First-principles data

According to DFT-PBEsol, akimotoite (MgSiO3) (R-3) has a G_VRH of 125.8 GPa, a Young's modulus (Voigt–Reuss–Hill average) of 312.5 GPa, an elastic stiffness constant C11 of 438.4 GPa, an elastic stiffness constant C12 of 147.2 GPa, an elastic stiffness constant C13 of 80.21 GPa and an elastic stiffness constant C33 of 352.1 GPa. Experiment gives it a shear modulus of 132 GPa (single crystal, Brillouin spectroscopy at room conditions), a C11 of 472 GPa (ilmenite structure, 298 K), a C12 of 168 GPa (ilmenite structure, 298 K), a C13 of 78 GPa (single crystal, Brillouin spectroscopy at room conditions) and a C33 of 382 GPa (ilmenite structure, 298 K). Experiment gives MgSiO3 (phase not stated) a Young's modulus of 90 GPa (ceramic).

At the DFT-PBEsol level, rock-salt lithium bromide (Fm-3m) (at 15 GPa) shows a G_VRH of 46.30 GPa, a Young's modulus (Voigt–Reuss–Hill average) of 117.9 GPa, an elastic stiffness constant C11 of 177.0 GPa, an elastic stiffness constant C12 of 41.54 GPa and an elastic stiffness constant C44 of 35.74 GPa. When LiBr (Fm-3m) at ambient pressure is measured, the C11 is 39.2 GPa (300 K) and the C12 is 18.8 GPa (single crystal, 298 K). When LiBr (NaCl structure, Fm-3m) at ambient pressure is measured, the Young's modulus is 37.67 GPa (polycrystal, 298 K, Voigt-Reuss-Hill average of single-crystal constants, from single-crystal elastic constants). When LiBr (rock salt, Fm-3m) at ambient pressure is measured, the shear modulus is 14.7 GPa (300 K, Hill average of single-crystal elastic constants, ultrasonic pulse) and the C44 is 19.1 GPa (single crystal).

According to DFT (LDA), fluorite-type strontium chloride (Fm-3m) has a G_VRH of 16.59 GPa, a Young's modulus (Voigt–Reuss–Hill average) of 44.24 GPa, an elastic stiffness constant C11 of 81.42 GPa, an elastic stiffness constant C12 of 25.59 GPa and an elastic stiffness constant C44 of 11.55 GPa. Measurements on it find a shear modulus of 14.69 GPa (fluorite, 300 K, Hill average from single-crystal constants, resonance), a C11 of 70.2 GPa, a C12 of 16.4 GPa (195 K, ultrasonic pulse echo) and a C44 of 9.72 GPa.

According to DFT-PBEsol, NbSiC2 (P3m1) has a G_VRH of 66.81 GPa, a Young's modulus (Voigt–Reuss–Hill average) of 180.8 GPa, an elastic stiffness constant C11 of 347.3 GPa, an elastic stiffness constant C12 of 104.6 GPa, an elastic stiffness constant C13 of 139.8 GPa and an elastic stiffness constant C33 of 388.4 GPa.

At the DFT-PBEsol level, rock-salt rubidium iodide (Fm-3m) shows a G_VRH of 5.26 GPa, a Young's modulus (Voigt–Reuss–Hill average) of 13.60 GPa, an elastic stiffness constant C11 of 27.26 GPa, an elastic stiffness constant C12 of 2.89 GPa, an elastic stiffness constant C44 of 2.75 GPa and a maximum zone-centre phonon frequency ω_max of the modelled cell of 77.21 cm⁻¹. In the lab, it shows a shear modulus of 5.03 GPa, a Young's modulus of 13 GPa (polycrystal, 298 K), a C11 of 25.85 GPa (rock salt, single crystal), a C12 of 3.6 GPa (NaCl structure, single crystal, 4.2 K, adiabatic) and a C44 of 2.78 GPa (cubic, single crystal, 300 K).

At the EAM (force field) level, TaMo2 (P-3m1) shows a G_VRH of 103.3 GPa, a Young's modulus (Voigt–Reuss–Hill average) of 271.8 GPa, an elastic stiffness constant C11 of 384.2 GPa, an elastic stiffness constant C12 of 174.5 GPa, an elastic stiffness constant C13 of 173.7 GPa and an elastic stiffness constant C33 of 394.3 GPa.

According to DFT-PBEsol, antiperovskite rubidium auride oxide (Pm-3m) has a G_VRH of 9.87 GPa, a Young's modulus (Voigt–Reuss–Hill average) of 24.98 GPa, an elastic stiffness constant C11 of 37.67 GPa, an elastic stiffness constant C12 of 7.81 GPa, an elastic stiffness constant C44 of 7.44 GPa and a polycrystalline Poisson's ratio ν (Hill average) of 0.266.

According to Stillinger-Weber (force field), ordered Hg0.5Zn0.5S (P63mc) has a G_VRH of 28.27 GPa, a Young's modulus (Voigt–Reuss–Hill average) of 76.52 GPa, an elastic stiffness constant C11 of 130.3 GPa, an elastic stiffness constant C12 of 67.47 GPa, an elastic stiffness constant C13 of 64.00 GPa and an elastic stiffness constant C33 of 130.2 GPa.

According to DFT-PBEsol, Ca3MgGe2 (Pn-3m) has a G_VRH of 19.29 GPa, a Young's modulus (Voigt–Reuss–Hill average) of 49.72 GPa, a maximum zone-centre phonon frequency ω_max of the modelled cell of 244.0 cm⁻¹, a mixing enthalpy with respect to Fm-3m Mg2Ge and Fm-3m Ca2Ge of 33.25 meV per atom, a polycrystalline Poisson's ratio ν (Hill average) of 0.289 and a longitudinal sound speed in the polycrystalline material of 4.775 km s⁻¹.

According to DFT-PBEsol, NaInSe2 (R-3m) has a G_VRH of 25.40 GPa, a Young's modulus (Voigt–Reuss–Hill average) of 63.48 GPa, an elastic stiffness constant C11 of 89.00 GPa, an elastic stiffness constant C12 of 29.84 GPa and an elastic stiffness constant C13 of 22.39 GPa.

According to DFT-PBEsol, ruthenium diboride (Fddd) has a G_VRH of 195.6 GPa, a Young's modulus (Voigt–Reuss–Hill average) of 487.2 GPa, a polycrystalline Poisson's ratio ν (Hill average) of 0.245, a longitudinal sound speed in the polycrystalline material of 8.648 km s⁻¹, a shear sound speed (polycrystalline) of 5.024 km s⁻¹ and a Debye temperature from elastic wave velocities of 805.0 K. Measurements on RuB2 (Pmmn) find a Young's modulus of 366 GPa (polycrystal, nanoindentation). Measurements on RuB2 (orthorhombic layered, puckered boron honeycomb, Pmmn) find a Debye temperature of 720 K (calorimetric, low-temperature heat capacity).

At the PET-OMAD-S (machine-learned potential) level, B11 ZrAg (P4/nmm) shows a G_VRH of 45.08 GPa, a Young's modulus (Voigt–Reuss–Hill average) of 119.0 GPa, an elastic stiffness constant C11 of 137.7 GPa, an elastic stiffness constant C12 of 106.0 GPa, an elastic stiffness constant C13 of 86.92 GPa and an elastic stiffness constant C33 of 155.3 GPa.

According to DFT-PBEsol, rutile GeO2 (P42/mnm) has a G_VRH of 131.3 GPa, a Young's modulus (Voigt–Reuss–Hill average) of 330.7 GPa, an elastic stiffness constant C11 of 289.8 GPa, an elastic stiffness constant C12 of 172.2 GPa and an elastic stiffness constant C13 of 167.7 GPa. In experiments on it, the shear modulus is 150.9 GPa (rutile, 293 K, Hill average of single-crystal elastic constants, ultrasonic pulse), the Young's modulus is 378 GPa (tetragonal), the C11 is 337.2 GPa (single crystal, ultrasonics), the C12 is 188.2 GPa (single crystal, ultrasonics) and the C13 is 187.4 GPa (single crystal, ultrasonics).

At the DFT-PBEsol level, zinc-blende BP (F-43m) shows a G_VRH of 163.2 GPa, a Young's modulus (Voigt–Reuss–Hill average) of 370.4 GPa, an elastic stiffness constant C11 of 345.6 GPa, an elastic stiffness constant C12 of 81.01 GPa, an elastic stiffness constant C44 of 187.7 GPa and a maximum zone-centre phonon frequency ω_max of the modelled cell of 811.2 cm⁻¹. As measured, it has a shear modulus of 136 GPa, a Young's modulus of 324 GPa, a C11 of 315 GPa (293 K), a C12 of 100 GPa (zincblende, 298 K, Brillouin scattering) and a C44 of 190 GPa (single crystal, picosecond interferometry at room temperature).

According to DFT-PBEsol, zinc-blende HgSe (F-43m) has a G_VRH of 14.30 GPa, a Young's modulus (Voigt–Reuss–Hill average) of 39.26 GPa, an elastic stiffness constant C11 of 61.34 GPa, an elastic stiffness constant C12 of 46.52 GPa, an elastic stiffness constant C44 of 22.15 GPa and a maximum zone-centre phonon frequency ω_max of the modelled cell of 166.4 cm⁻¹. In experiments on HgSe (F-43m), the shear modulus is 14.8 GPa (isotropic average of measured elastic constants), the C11 is 69 GPa (0 K, 10 MHz ultrasonic pulse-echo), the C12 is 43.1 GPa (at 300 K, by pulse-echo sound-velocity measurements) and the C44 is 22.01 GPa (300 K, 10 MHz ultrasonic pulse-echo).

According to PET-OMAD-S (machine-learned potential), rock-salt barium oxide (at 3 GPa) has a G_VRH of 40.15 GPa, a Young's modulus (Voigt–Reuss–Hill average) of 103.7 GPa, an elastic stiffness constant C11 of 157.5 GPa, an elastic stiffness constant C12 of 45.17 GPa, an elastic stiffness constant C44 of 31.99 GPa and a polycrystalline Poisson's ratio ν (Hill average) of 0.291. When BaO (Fm-3m) at ambient pressure is measured, the C11 is 126 GPa, the C12 is 50 GPa (experimental value quoted from Madelung's handbook) and the C44 is 34 GPa (single crystal, single-crystal ultrasonics). When BaO (rock salt, Fm-3m) at ambient pressure is measured, the shear modulus is 36.79 GPa (296 K, adiabatic, Hill average of single-crystal constants, ultrasonic pulse) and the Poisson's ratio is 0.297 (298 K, adiabatic, Hill average of single-crystal constants, ultrasonic pulse).

At the DFT-PBEsol level, cristobalite-type BPO4 (I-4) shows a G_VRH of 59.35 GPa, a Young's modulus (Voigt–Reuss–Hill average) of 131.7 GPa, an elastic stiffness constant C11 of 144.5 GPa, an elastic stiffness constant C12 of -38.76 GPa and an elastic stiffness constant C13 of 42.93 GPa.

At the DFT-PBEsol level, ordered Sn0.25Si0.75 (P-4m2) (under biaxial strain of +0.75% in the (001) plane) shows a G_VRH of 46.58 GPa, a Young's modulus (Voigt–Reuss–Hill average) of 115.2 GPa, an elastic stiffness constant C11 of 141.4 GPa, an elastic stiffness constant C12 of 27.66 GPa and an elastic stiffness constant C13 of 50.67 GPa.

At the PET-OMAD-S (machine-learned potential) level, BeZnS2 (P3m1) shows a G_VRH of 45.81 GPa, a Young's modulus (Voigt–Reuss–Hill average) of 116.4 GPa, an elastic stiffness constant C11 of 143.4 GPa, an elastic stiffness constant C12 of 57.90 GPa, an elastic stiffness constant C13 of 42.88 GPa and an elastic stiffness constant C33 of 188.9 GPa.

According to PET-OMAD-S (machine-learned potential), tetragonal titanium hydride (at 9 GPa) has a G_VRH of 29.44 GPa, a Young's modulus (Voigt–Reuss–Hill average) of 83.57 GPa, an elastic stiffness constant C11 of 265.5 GPa, an elastic stiffness constant C12 of 121.8 GPa, an elastic stiffness constant C13 of 156.8 GPa and an elastic stiffness constant C33 of 177.6 GPa.

According to PET-OMAD-S (machine-learned potential), body-centered cubic niobium (at 1.5 GPa) has a G_VRH of 22.86 GPa, a Young's modulus (Voigt–Reuss–Hill average) of 65.32 GPa, an elastic stiffness constant C11 of 202.5 GPa, an elastic stiffness constant C12 of 127.3 GPa, an elastic stiffness constant C44 of 16.19 GPa and a polycrystalline Poisson's ratio ν (Hill average) of 0.429. When Nb (Im-3m) at ambient pressure is measured, the shear modulus is 37.7 GPa and the C12 is 134 GPa (single crystal, 300 K). When Nb (bcc, Im-3m) at ambient pressure is measured, the Young's modulus is 105 GPa, the C11 is 246.5 GPa, the C44 is 28.73 GPa (single crystal, 300 K, adiabatic) and the Poisson's ratio is 0.397 (298 K).

According to DFT-PBEsol, Ruddlesden-Popper barium orthostannate has a G_VRH of 54.57 GPa, a Young's modulus (Voigt–Reuss–Hill average) of 140.5 GPa, an elastic stiffness constant C11 of 195.0 GPa, an elastic stiffness constant C12 of 53.18 GPa and an elastic stiffness constant C13 of 72.54 GPa.

At the PET-OMAD-S (machine-learned potential) level, rock-salt strontium selenide shows a G_VRH of 26.73 GPa, a Young's modulus (Voigt–Reuss–Hill average) of 65.72 GPa, an elastic stiffness constant C11 of 98.90 GPa, an elastic stiffness constant C12 of 11.26 GPa, an elastic stiffness constant C44 of 18.98 GPa and a polycrystalline Poisson's ratio ν (Hill average) of 0.229.

According to PET-OMAD-S (machine-learned potential), α-Sn (Fd-3m) (at 2 GPa) has a G_VRH of 17.86 GPa, a Young's modulus (Voigt–Reuss–Hill average) of 47.53 GPa, an elastic stiffness constant C11 of 62.91 GPa, an elastic stiffness constant C12 of 38.72 GPa, an elastic stiffness constant C44 of 23.19 GPa and a polycrystalline Poisson's ratio ν (Hill average) of 0.331. As measured, Sn (Fd-3m) at ambient pressure has a C11 of 70 GPa (inelastic neutron scattering data). As measured, Sn (I41/amd) at ambient pressure has a Young's modulus of 49.9 GPa (cast) and a Poisson's ratio of 0.33 (293 K, annealed). As measured, Sn (gray tin, Fd-3m) at ambient pressure has a C12 of 29.3 GPa (300 K) and a C44 of 36.2 GPa. As measured, Sn (tetragonal, I41/amd) at ambient pressure has a shear modulus of 18 GPa (298 K).